With r²SCAN, we obtain for Co₃ZrB₂ (R3̄m) a cell parameter a of 8.343 angstrom and a unit-cell parameter c of 8.998 angstrom. As measured, it has a = 8.427, c = 9.128 Å (polycrystal, powder XRD).
Calculations on a slab cut parallel to the (101) plane of Al₄PtGe (about 14 Å thick (on the ordered crystal's own axes)) with GGA-PBEsol yield a cell parameter a of 4.275 angstrom, a length of lattice vector b of 7.227 angstrom, a nearest-neighbor distance averaged over all atoms of 2.515 angstrom and an out-of-plane distance between the outermost atoms of 11.79 angstrom.
With GGA-PBEsol, we obtain for Ge_Si in RhRuSr₂Si₂ (P4̄m2) (12.5% Ge) a cell parameter a of 4.180 angstrom, a unit-cell parameter c of 7.782 angstrom, a mean distance between the dopant and its 4 nearest neighbours of 2.479 angstrom and a lattice volume change on a per-atom basis of 0.515 %.
With r²SCAN, we obtain for Co3NiCu3 (R3m) a cell parameter a of 2.476 angstrom, a unit-cell parameter c of 43.79 angstrom, a theoretical density of 9.130 g/cm^3, a nearest-neighbor distance averaged over all atoms of 2.475 angstrom and a separation of the closest pair of atoms of 2.473 angstrom.